{"compound": "GaP", "space_group": "No. 166", "system": "+1% biaxial strain in the (11-20) plane, other dimensions held", "method": "r²SCAN", "remark": "without LO-TO splitting", "ω_max(Γ) [cm^-1]": 453, "experimental value": "unstrained GaP (zinc blende, F-43m): highest zone-centre phonon 367 cm⁻¹ (Raman spectroscopy)"}
{"compound": "BrCs2F", "space_group": "No. 225", "method": "WC", "remark": "without LO-TO splitting", "ω_max(Γ) [cm^-1]": 115}
{"compound": "LaLuO3", "space_group": "No. 156", "method": "GGA-PBEsol", "remark": "without LO-TO splitting", "ω_max(Γ) [cm^-1]": 528}
{"compound": "Al2GaN4Y", "space_group": "No. 111", "method": "GGA-PBEsol", "remark": "without LO-TO splitting", "ω_max(Γ) [cm^-1]": 694}
{"compound": "Fe3Pd3Pt2", "space_group": "No. 115", "method": "PET-OMat-S (machine-learned potential)", "remark": "without LO-TO splitting", "ω_max(Γ) [cm^-1]": 206}
{"compound": "Ir2GeSi", "space_group": "Pmn21", "method": "PET-OMat-S (machine-learned potential)", "remark": "without LO-TO splitting", "ω_max(Γ) [cm^-1]": 383}
{"compound": "KCrSSe", "space_group": "R3m", "method": "PET-OMat-S (machine-learned potential)", "remark": "without LO-TO splitting", "ω_max(Γ) [cm^-1]": 294}
{"compound": "F4RbSc", "space_group": "No. 127", "method": "PET-MAD-S 1.6 (machine-learned potential)", "remark": "without LO-TO splitting", "ω_max(Γ) [cm^-1]": 596}
{"compound": "O2Zr", "space_group": "No. 137", "system": "+3% biaxial strain in the (001) plane, other dimensions held", "method": "GGA-PBE", "remark": "without LO-TO splitting", "ω_max(Γ) [cm^-1]": 585, "experimental value": "unstrained O2Zr (tetragonal, P42/nmc): highest zone-centre phonon 648 cm⁻¹ (powder, Raman spectroscopy)"}
{"compound": "N2ScY", "space_group": "No. 123", "system": "+5.4% shear strain between [001] and [110]", "method": "GGA-PBE", "remark": "without LO-TO splitting", "ω_max(Γ) [cm^-1]": 513}
{"compound": "AlAs3Ga2", "space_group": "No. 44", "system": "+2% uniaxial strain along [010]", "method": "PET-OMAD-S (machine-learned potential)", "remark": "without LO-TO splitting", "ω_max(Γ) [cm^-1]": 341}
{"compound": "HgS2Sn", "space_group": "No. 123", "method": "GGA-PBEsol", "remark": "without LO-TO splitting", "ω_max(Γ) [cm^-1]": 207}
{"compound": "Si5Sn", "space_group": "No. 156", "system": "+2.4% biaxial strain in the (0001) plane", "method": "GGA-PBEsol", "remark": "without LO-TO splitting", "ω_max(Γ) [cm^-1]": 476}
{"compound": "ilmenite NaO3Sb", "system": "+1% biaxial strain in the (0001) plane", "method": "GGA-PBEsol", "remark": "without LO-TO splitting", "ω_max(Γ) [cm^-1]": 630}
{"compound": "SSeW", "system": "isolated sheet, -1.6% biaxial strain in its plane", "method": "Stillinger-Weber (force field)", "remark": "without LO-TO splitting", "ω_max(Γ) [cm^-1]": 482}
{"compound": "SSeSn2", "space_group": "No. 31", "system": "at 2 GPa", "method": "rVV10", "remark": "without LO-TO splitting", "ω_max(Γ) [cm^-1]": 243}